Compound & Space group & experimental value & Method & Volume [Å³/atom] \\
\hline
L12 ZrAl3 & Pm-3m & ZrAl3 (I4/mmm): volume 17.34 Å³/atom (diffraction) & vdW-DF3-opt2 & 17 \\